Simulation summary

InB5N4P2 [P3m1, #156]
functional: PET-MAD-S 1.6 (machine-learned potential)
remark: doubtful: it includes the strain energy of another functional's geometry
energy of formation: 0.1 eV per atom

Ta2O5 [Cmmm, #65], ε_biax = -0.5% in the (010) plane
functional: DFT (PBEsol)
computed smallest direct gap: 2.765 eV
experiment: unstrained Ta2O5 (Amm2): band gap 4.0 eV (powder, diffuse reflectance)